Crystal & Symmetry & System & Functional & Result & experimental value \\
\hline
monoclinic In₃GaP₂As₂ & Cm & - & DFT (r2SCAN) & a-axis length 13.83 angstrom; lattice parameter b 4.168 angstrom; c-axis lattice parameter 7.218 angstrom; crystallographic density D_x 5.070 g cm⁻³; average nearest-neighbor distance 2.486 angstrom; conventional unit cell angle β 99.88 deg & - \\
cubic MgTiO₃ & Pm3̄m & - & DFT (r2SCAN) & a-axis length 3.807 angstrom; crystallographic density D_x 3.617 g cm⁻³; average nearest-neighbor distance 2.061 angstrom; Mg–neighbour distance averaged over the 12 closest atoms 2.692 angstrom & MgTiO3 (geikielite, R-3): density 3.976 g/cm³ (single crystal, natural mineral, may contain a little Fe, specific gravity) \\
trigonal Cu₂ZrP₂ & P3̄m1 & ε_[0001] = +1.5%, uniaxial & DFT (r2SCAN) & a-axis length 3.786 angstrom; c-axis lattice parameter 6.251 angstrom; crystallographic density D_x 5.997 g cm⁻³; average nearest-neighbor distance 2.375 angstrom; shortest P–neighbor distance in the first coordination shell 2.296 angstrom; longest P bond length in the first coordination shell 2.693 angstrom & - \\
Al2BPAs2 & P3m1 & +1% biaxial strain in the (0001) plane & DFT (r2SCAN) & a-axis length 3.796 angstrom; c-axis lattice parameter 9.344 angstrom; crystallographic density D_x 3.498 g cm⁻³; average nearest-neighbor distance 2.259 angstrom; shortest Al–neighbor distance in the first coordination shell 2.362 angstrom; longest Al bond length in the first coordination shell 2.430 angstrom & - \\
rhombohedral Cd₅S₂Se₃ & R3̄m & - & DFT (r2SCAN) & a-axis length 3.955 angstrom; c-axis lattice parameter 48.45 angstrom; crystallographic density D_x 6.553 g cm⁻³; average nearest-neighbor distance 2.790 angstrom & - \\
Pb3Sn3S4Se2 & P3m1 & +2% uniaxial strain along [0001] & DFT (r2SCAN) & a-axis length 4.186 angstrom; c-axis lattice parameter 21.33 angstrom; crystallographic density D_x 6.482 g cm⁻³; average nearest-neighbor distance 2.865 angstrom; shortest Pb–neighbor distance in the first coordination shell 2.862 angstrom; longest Pb bond length in the first coordination shell 3.175 angstrom & - \\
tetragonal Cs₂HfBr₅I & I4mm & - & DFT (r2SCAN) & a-axis length 7.893 angstrom; c-axis lattice parameter 11.12 angstrom; crystallographic density D_x 4.652 g cm⁻³; average nearest-neighbor distance 2.937 angstrom; shortest Hf–neighbor distance in the first coordination shell 2.610 angstrom; longest Hf bond length in the first coordination shell 2.875 angstrom & - \\
orthorhombic Ti₃WPd₂ & Cmmm & P = 3 GPa & DFT (r2SCAN) & a-axis length 4.400 angstrom; lattice parameter b 13.08 angstrom; c-axis lattice parameter 3.201 angstrom; crystallographic density D_x 9.743 g cm⁻³; average nearest-neighbor distance 2.682 angstrom; shortest Pd–neighbor distance in the first coordination shell 2.724 angstrom & - \\
tetragonal MnFeAl₄ & P4/mmm & - & DFT (PBEsol) & a-axis length 2.990 angstrom; c-axis lattice parameter 8.542 angstrom; crystallographic density D_x 4.755 g cm⁻³; average nearest-neighbor distance 2.486 angstrom; Fe–neighbour distance averaged over the 8 closest atoms 2.476 angstrom & - \\
rhombohedral Mg₂HgZn₂O₅ & R3m & - & DFT (r2SCAN) & a-axis length 3.266 angstrom; c-axis lattice parameter 41.42 angstrom; crystallographic density D_x 5.990 g cm⁻³; average nearest-neighbor distance 1.983 angstrom; shortest O–neighbor distance in the first coordination shell 1.928 angstrom; longest O bond length in the first coordination shell 2.233 angstrom & - \\
rhombohedral Ca₂Rh₃Ni & R3̄m & ε_[11̄00] = -1%, uniaxial & DFT (r2SCAN) & a-axis length 5.274 angstrom; c-axis lattice parameter 12.50 angstrom; crystallographic density D_x 7.354 g cm⁻³; average nearest-neighbor distance 2.723 angstrom; shortest Rh–neighbor distance in the first coordination shell 2.579 angstrom; longest Rh bond length in the first coordination shell 2.665 angstrom & - \\
rhombohedral ZnSiN₂ & R3̄m & P = 4 GPa & DFT (PBEsol) & a-axis length 2.807 angstrom; c-axis lattice parameter 14.81 angstrom; crystallographic density D_x 5.985 g cm⁻³; average nearest-neighbor distance 1.977 angstrom; shortest N–neighbor distance in the first coordination shell 1.908 angstrom; longest N bond length in the first coordination shell 1.908 angstrom & - \\
B1 KBr & - & - & DFT (r2SCAN) & a-axis length 6.609 angstrom; crystallographic density D_x 2.739 g cm⁻³; average nearest-neighbor distance 3.304 angstrom; K–neighbour distance averaged over the 6 closest atoms 3.304 angstrom & a = 6.59 Å (rock salt, single crystal, X-ray diffraction), density 2.75 g/cm³ (NaCl type, 293 K, X-ray) \\
cubic MnGa₄ & Im3̄m & under biaxial strain of +1% in the (111) plane & DFT (r2SCAN) & a-axis length 5.602 angstrom; crystallographic density D_x 6.308 g cm⁻³; average nearest-neighbor distance 2.421 angstrom; shortest Ga–neighbor distance in the first coordination shell 2.403 angstrom; longest Ga bond length in the first coordination shell 2.433 angstrom; ε_⊥ (normal to the (111) plane) -0.391 % & unstrained MnGa4 (cubic PtHg4 type, Im-3m): a = 5.596 Å (300 K, powder X-ray diffraction) \\
tetragonal AlP & I4/m & P = 1 GPa & DFT (PBEsol) & a-axis length 8.701 angstrom; c-axis lattice parameter 3.481 angstrom; crystallographic density D_x 2.922 g cm⁻³; average nearest-neighbor distance 2.378 angstrom; avg. NN distance at the Al site (9 neighbors) 2.804 angstrom & AlP (cubic, F-43m) at ambient pressure: density 2.4 g/cm³ (300 K) \\
monoclinic Sn₃Se₂I₂ & C2/m & - & hybrid DFT (HSE06) & a-axis length 14.07 angstrom; lattice parameter b 4.350 angstrom; c-axis lattice parameter 8.531 angstrom; crystallographic density D_x 4.955 g cm⁻³; average nearest-neighbor distance 2.892 angstrom; conventional unit cell angle β 99.79 deg & - \\
HgZn3S4 & R3m & - & DFT (r2SCAN) & a-axis length 3.884 angstrom; c-axis lattice parameter 38.63 angstrom; crystallographic density D_x 5.182 g cm⁻³; average nearest-neighbor distance 2.352 angstrom & - \\
Cu2CoCrO4 & C2/m & -2.4% biaxial strain in the (001) plane & DFT (PBEsol) & a-axis length 4.773 angstrom; lattice parameter b 2.817 angstrom; c-axis lattice parameter 11.53 angstrom; crystallographic density D_x 6.471 g cm⁻³; average nearest-neighbor distance 1.858 angstrom; shortest O–neighbor distance in the first coordination shell 1.837 angstrom & - \\
YAg2Al & Fm-3m & - & DFT (r2SCAN) & a-axis length 6.800 angstrom; crystallographic density D_x 7.005 g cm⁻³; average nearest-neighbor distance 2.945 angstrom & - \\
rhombohedral Hg₂Zn₃S₂Te₃ & R3m & under biaxial strain of -1% in the (101̄0) plane & DFT (r2SCAN) & a-axis length 4.282 angstrom; c-axis lattice parameter 51.83 angstrom; crystallographic density D_x 6.388 g cm⁻³; average nearest-neighbor distance 2.495 angstrom; shortest Te–neighbor distance in the first coordination shell 2.615 angstrom; longest Te bond length in the first coordination shell 2.794 angstrom & - \\
tetragonal K₂MnCl₄Br₂ & I4/mmm & under biaxial strain of +2.4% in the (001) plane & hybrid DFT (HSE06) & a-axis length 7.273 angstrom; c-axis lattice parameter 9.879 angstrom; crystallographic density D_x 2.763 g cm⁻³; average nearest-neighbor distance 2.606 angstrom; shortest K–neighbor distance in the first coordination shell 3.578 angstrom; longest K bond length in the first coordination shell 3.636 angstrom & - \\
trigonal B₃As₂Sb & P3m1 & - & DFT (PBEsol) & a-axis length 3.491 angstrom; c-axis lattice parameter 8.563 angstrom; crystallographic density D_x 5.585 g cm⁻³; average nearest-neighbor distance 2.091 angstrom & - \\
monoclinic TaPd₂ & C2/m & - & DFT (r2SCAN) & a-axis length 4.794 angstrom; lattice parameter b 8.443 angstrom; c-axis lattice parameter 2.881 angstrom; crystallographic density D_x 14.03 g cm⁻³; average nearest-neighbor distance 2.773 angstrom; Ta–neighbour distance averaged over the 12 closest atoms 2.800 angstrom & - \\
tetragonal LaNiAs & I4₁md & - & DFT (r2SCAN) & a-axis length 4.145 angstrom; c-axis lattice parameter 14.35 angstrom; crystallographic density D_x 7.344 g cm⁻³; average nearest-neighbor distance 2.629 angstrom & - \\
tetragonal Ni₂B & I4/mcm & P = 3 GPa & DFT (r2SCAN) & a-axis length 4.912 angstrom; c-axis lattice parameter 4.196 angstrom; crystallographic density D_x 8.412 g cm⁻³; average nearest-neighbor distance 2.103 angstrom; shortest Ni–neighbor distance in the first coordination shell 2.106 angstrom; longest Ni bond length in the first coordination shell 2.673 angstrom & Ni2B (CuAl2 type (C16), I4/mcm) at ambient pressure: a = 4.98, c = 4.24 Å; Ni2B (CuAl2 type, I4/mcm) at ambient pressure: density 7.9 g/cm³ \\
cubic GaAs & - & ε_[111] = +3.6%, uniaxial & DFT (r2SCAN) & a-axis length 5.715 angstrom; crystallographic density D_x 5.153 g cm⁻³; average nearest-neighbor distance 2.462 angstrom; shortest As–neighbor distance in the first coordination shell 2.462 angstrom; longest As bond length in the first coordination shell 2.513 angstrom; average Poisson strain -0.558 % & unstrained GaAs (cubic zinc blende, F-43m): a = 5.653 Å (XRD peak at bulk reference position); unstrained GaAs (cubic, F-43m): density 5307 kg/m³ (single crystal) \\
K2CdSnS4 & I-42m & at 1.5 GPa & DFT (r2SCAN) & a-axis length 7.645 angstrom; c-axis lattice parameter 6.692 angstrom; crystallographic density D_x 3.715 g cm⁻³; average nearest-neighbor distance 2.637 angstrom; shortest Sn–neighbor distance in the first coordination shell 2.412 angstrom; longest Sn bond length in the first coordination shell 2.412 angstrom & K2CdSnS4 (monoclinic) at ambient pressure: density 3.209 g/cm³ (X-ray density) \\
NiAl2 & Immm & - & DFT (PBEsol) & a-axis length 3.109 angstrom; lattice parameter b 3.181 angstrom; c-axis lattice parameter 7.974 angstrom; crystallographic density D_x 4.744 g cm⁻³; average nearest-neighbor distance 2.527 angstrom & - \\
monoclinic TaMo₅ & P2/m & - & DFT (r2SCAN) & a-axis length 4.488 angstrom; lattice parameter b 4.484 angstrom; c-axis lattice parameter 5.260 angstrom; crystallographic density D_x 11.44 g cm⁻³; average nearest-neighbor distance 2.734 angstrom; Ta–neighbour distance averaged over the 8 closest atoms 2.759 angstrom & - \\
orthorhombic GeSe & - & - & r²SCAN+rVV10 & a-axis length 11.01 angstrom; lattice parameter b 3.804 angstrom; c-axis lattice parameter 4.538 angstrom; crystallographic density D_x 5.299 g cm⁻³; average nearest-neighbor distance 2.555 angstrom; shortest Se–neighbor distance in the first coordination shell 2.555 angstrom & a = 10.828, b = 3.834, c = 4.382 Å (orthorhombic Pnma, 300 K, Pnma setting, powder XRD, on the paper's own axes), density 5.6 g/cm³ (orthorhombic, 298 K) \\
tetragonal K₂TlVSe₄ & I4̄2m & P = 1.5 GPa & DFT (r2SCAN) & a-axis length 7.747 angstrom; c-axis lattice parameter 7.635 angstrom; crystallographic density D_x 4.707 g cm⁻³; average nearest-neighbor distance 2.608 angstrom; shortest K–neighbor distance in the first coordination shell 3.203 angstrom; longest K bond length in the first coordination shell 3.203 angstrom & - \\
trigonal Ta₃MoN₂ & P3m1 & - & DFT (PBEsol) & a-axis length 3.072 angstrom; c-axis lattice parameter 9.488 angstrom; crystallographic density D_x 14.28 g cm⁻³; average nearest-neighbor distance 2.138 angstrom & - \\